DD-RSH-CAM gives orthorhombic lead monoxide ([010] axis strained uniaxially by +1%) a computed smallest direct gap of 3.595 eV and a median energy of the optical transitions of 6.378 eV. When unstrained PbO (P4/nmm) is measured, the smallest direct gap is 2.84 eV (300 K, optical absorption).